{"formula": "tetragonal platinous oxide", "experiment": "volume = 12.34 Å³/atom (diffraction)", "xc": "PBEsol", "remark": "doubtful: two programs disagree under PBEsol", "volume [Å³ per atom]": 12.7}
{"formula": "rutile tin(IV) oxide", "case": "-1% biaxial strain in the (001) plane", "experiment": "unstrained SnO2 (P42/mnm): volume = 11.92 Å³/atom (diffraction)", "xc": "PBE", "volume [Å³ per atom]": 12.5}
{"formula": "Na2CeYSe4", "sg": "C2/m", "xc": "PBEsol", "volume [Å³ per atom]": 25.8}
{"formula": "LaNi2PbSn", "sg": "I4mm", "xc": "PET-OMat-S (machine-learned potential)", "volume [Å³ per atom]": 21.8}